Simulation summary

Q: What does TASK give for Ti3GeO8 in C222?
A: The calculated band gap is 3.17 eV.

Q: What does hybrid DFT (HSE06) give for BeZnO2 in I-42d (+1.5% biaxial strain in the (100) plane, other dimensions held)?
A: The calculated band gap is 4.46 eV.

Q: What does HSE06+D3(BJ) give for ZrHf2SSe5 in P3m1 (constrained to the Hf2TiSSe5 lattice)?
A: The calculated band gap is 0.49 eV.

Task: estimate the hybrid DFT (HSE06) result for GaZn2PN4 in I-4.
Answer: calculated band gap 3.86 eV

Task: estimate the MS1 result for calcite-type InBO3 in R-3c.
Answer: calculated band gap 3.32 eV
When InBO3 (R-3c) is measured, the band gap is 5.4 eV (powder).

Task: estimate the hybrid DFT (HSE06) result for Ru2Nb2CN3 in P2/m.
Answer: calculated band gap 0.00 eV

Task: estimate the hybrid DFT (HSE06) result for Zn2CaBaGe2 in Imm2.
Answer: calculated band gap 0.00 eV

Q: What does hybrid DFT (HSE06) give for ordered In0.25Al0.75P in Pmm2 (constrained to the InAl3As4 lattice)?
A: The calculated band gap is 2.37 eV.

Task: estimate the sX-LDA result for Mg2AgSb in Fm-3m.
Answer: calculated band gap 0.00 eV

Q: What does HSEsol give for GeSi2 in P2/m?
A: The calculated band gap is 0.95 eV.

Q: What does DFT (LDA) give for Sn2Bi2Te5 in Cm?
A: The calculated band gap is 0.00 eV.

Q: What does r2SCANh give for Ga2Pb3O6 in I4/mmm?
A: The calculated band gap is 2.48 eV.

Q: What does DD-r2SCANH+SOC give for InAl3PSb3 in R3m (-2% uniaxial strain along [11-20])?
A: The calculated band gap is 0.91 eV.

Q: What does hybrid DFT (HSE06) give for Zr2Hf2CN3 in Cmmm?
A: The calculated band gap is 0.00 eV.

Task: estimate the HISS result for Ti2CSi in P6_3/mmc.
Answer: calculated band gap 0.00 eV

Task: estimate the WC result for Si2CGe in Fmm2.
Answer: calculated band gap 0.00 eV

Q: What does DFT (LDA) give for Sn7GeAs8Se8 in P2 (at 2 GPa)?
A: The calculated band gap is 0.97 eV.

Q: What does GW (G₀W₀@HSE06) give for tetragonal KN3 in I4/mcm (-2% strain applied along the [100] axis)?
A: The calculated band gap is 7.57 eV.

Q: What does rVV10 give for ReSeS in P2/m?
A: The calculated band gap is 0.00 eV.
Experimentally, ReSeS (alloy, P-1) has an optical gap of 1.39 eV (exciton peak in optical absorption).

Q: What does hybrid DFT (HSE06) give for ordered MgS0.5Te0.5 in P3m1 (-3% strain applied along the [0001] axis)?
A: The calculated band gap is 2.55 eV.

Q: What does r2SCANh give for ordered Ge0.125Si0.875 in P3m1 ((10-10) in-plane biaxial strain of -1.5%)?
A: The calculated band gap is 0.75 eV.

Q: What does DFT (LDA) give for InPt2Y2 in Immm?
A: The calculated band gap is 0.00 eV.

Task: estimate the DD-RSH-CAM result for GeSeH2 in Cm (constrained to the GeSH2 lattice).
Answer: calculated band gap 2.74 eV

Q: What does PBEsol+DMFT give for TiBaS3 in Cmmm?
A: The calculated band gap is 0.23 eV.
Experimentally, TiBaS3 (hexagonal room-temperature phase, P63cm) has a band gap of 0.3 eV (300 K, scanning tunnelling spectroscopy).

Task: estimate the WC result for B11 CuTi ((100) in-plane biaxial strain of -1.2%).
Answer: calculated band gap 0.00 eV

Task: estimate the DFT (LDA) result for HgAg2GeTe4 in I-4.
Answer: calculated band gap 0.00 eV

Task: estimate the hybrid DFT (HSE06) result for Al5Hf in Cmmm.
Answer: calculated band gap 0.00 eV

Q: What does hybrid DFT (HSE06) give for In2CuZr in P4/mmm (constrained to the ZrAgIn2 lattice)?
A: The calculated band gap is 0.00 eV.

Task: estimate the r2SCANh result for ordered In0.25Al0.75N in P3m1 (+1% strain applied along the [0001] axis).
Answer: calculated band gap 2.41 eV

Task: estimate the GW (G₀W₀@PBE) result for ordered Mg0.5Zn0.5O in R3m ((0001) in-plane biaxial strain of +2%).
Answer: calculated band gap 3.30 eV
Measurements on Mg0.5Zn0.5O (alloy) find a band gap of 4.5 eV (film, metastable solid solution).

Q: What does r2SCANh give for zinc-blende Si0.5Ge0.5 in F-43m?
A: The calculated band gap is 1.21 eV.
In the lab, Si0.5Ge0.5 (alloy, amorphous) shows an optical gap of 1.43 eV (film, hydrogenated a-Si,Ge:H, about 50 at.% Ge, magnetron sputtered, Tauc plot).

Task: estimate the revTPSS result for 1T-PdSe2 in P-3m1.
Answer: calculated band gap 0.00 eV
In the lab, PdSe2 (distorted pyrite-type orthorhombic, Pbca) shows a band gap of 0.4 eV.